Computed values

## eta2-AlCu, (001) in-plane biaxial strain of +2.4%
EAM (force field) results
volume: 13.8 A^3/atom
experimental value: unstrained AlCu (C2/m): volume 14.03 Å³/atom (diffraction)

## ordered In0.5Ga0.5Sb in P3m1
SCAN results
volume: 31.7 A^3/atom

## hexagonal close-packed ruthenium metal, (11-20) in-plane biaxial strain of -1.2%
GFN1-xTB (tight binding) results
volume: 13.8 A^3/atom
experimental value: unstrained Ru (P63/mmc): volume 13.57 Å³/atom (diffraction)

## Y3Sc2AlN6 in Cm, (100) in-plane biaxial strain of -0.8%
GGA-PBEsol results
volume: 12.3 A^3/atom

## TaVO5 in Pm
GGA-PBEsol results
volume: 12.3 A^3/atom
experimental value: TaVO5 (Pnma): volume 16.19 Å³/atom (diffraction)

## Na2Nb3S6Te in P-62m
DFT-LDA results
volume: 20.0 A^3/atom

## SrMg4Al in P-6m2
DFT-LDA results
volume: 24.7 A^3/atom

## Pt5Ga3 in Cmmm, under 5 GPa pressure
GGA-PBE results
volume: 14.9 A^3/atom
experimental value: Pt5Ga3 (Cmmm) at ambient pressure: volume 14.74 Å³/atom (diffraction)

## GeSi2O6 in C222, -1.5% biaxial strain in the (001) plane
rigid-ion Morse (force field) results
volume: 14.7 A^3/atom

## HgMg2SeTe2 in P3m1, (0001) in-plane biaxial strain of +1.2%
GGA-PBEsol results
volume: 31.7 A^3/atom

## ordered Mg0.75Zn0.25O in Pmmm, under uniaxial strain of -2% in the [100] direction
rigid-ion Morse (force field) results
volume: 9.3 A^3/atom

## HfGeSi4N8 in Pm, (001) in-plane biaxial strain of +1.2%
SevenNet-l3i5 (machine-learned potential) results
volume: 12.2 A^3/atom

## titanium orthosilicate in C2, (001) in-plane biaxial strain of +1.5%
PET-OMat-S (machine-learned potential) results
volume: 21.2 A^3/atom

## Co4GaAlO7 in P6_3/mmc
PBE+U results
volume: 11.4 A^3/atom

## Fe3Co4Ni2Si3 in P-3m1, +1% biaxial strain in the (0001) plane
MACE-MPA-0 (machine-learned potential) results
volume: 11.3 A^3/atom

## LaTaO4 in P-4m2
PET-OMat-S (machine-learned potential) results
volume: 12.7 A^3/atom
experimental value: LaTaO4 (Cmc21): volume 13.70 Å³/atom (diffraction)